Calculated properties

1. orthorhombic La2NiO4 (Cmce): r2SCAN+U, with HSE06's ε∞ static dielectric constant 30
2. rhombohedral MgNi4O8 (R-3m): r2SCAN+U, with HSE06's ε∞ static dielectric constant 10
3. cubic CoAl2O4 (Fd-3m): r2SCAN+U, with HSE06's ε∞ static dielectric constant 9 [expt.: static permittivity 9.34 (polycrystal, microwave dielectric measurement)]
4. orthorhombic LaLuO3: r²SCAN static dielectric constant 32 [expt.: static permittivity 22 (perovskite, single crystal)]
5. monoclinic Ba3SnP3 (P21/c): r2SCAN+rVV10 static dielectric constant 25
6. tetragonal HfGeO4 (I41/a): r²SCAN static dielectric constant 16
7. monoclinic LaYO2(O2) (Cm): r²SCAN static dielectric constant 14
8. monoclinic HfSnO4 (P2/c): PBE0 static dielectric constant 16
9. monoclinic Sr23BeHf4O32 (Cm): r2SCAN0 static dielectric constant 12